Computed values

Within PBE0@PBE, rhombohedral MgCdSnGeO₆ (R3) (+3% (0001) biaxial strain) is found to have a theoretical minimum vertical band gap of 3.639 eV.
A sheet of ZrMo2O8 was studied in HSEsol, where its theoretical minimum vertical band gap equals 4.799 eV.
rhombohedral ordered Cd₀.₅Mg₀.₅S (R3m) (+1.5% (0001) biaxial strain) was studied in AM05, where its theoretical minimum vertical band gap equals 1.980 eV.
α-quartz SiO2 (P3121) (-2% biaxial strain in the (0001) plane) was studied in r2SCAN meta-GGA, where its theoretical minimum vertical band gap equals 6.610 eV. When unstrained SiO2 (P42/mnm) is measured, the optical gap is 8.75 eV (single crystal, 290 K, optical absorption threshold).
Within DFT (PBE), wurtzite MgO (P6₃mc) (+1% (10-10) biaxial strain) is found to have a theoretical minimum vertical band gap of 3.388 eV. In the lab, unstrained MgO (rock-salt, Fm-3m) shows a band gap of 7.8 eV (approximate).
monoclinic InScO₃ (C2/m) (at 5 GPa) was studied in HSEsol, where its theoretical minimum vertical band gap equals 4.729 eV.
Within GW (G₀W₀@PBEsol), cubic perovskite PbSnO₃ (Pm-3m) is found to have a theoretical minimum vertical band gap of 3.221 eV. Experiment gives PbSnO3 (Fd-3m) a band gap of 2.8 eV (powder, UV-vis diffuse reflectance).
Within rev-vdW-DF2, trigonal PbMgSe₂ (P3m1) is found to have a theoretical minimum vertical band gap of 1.387 eV.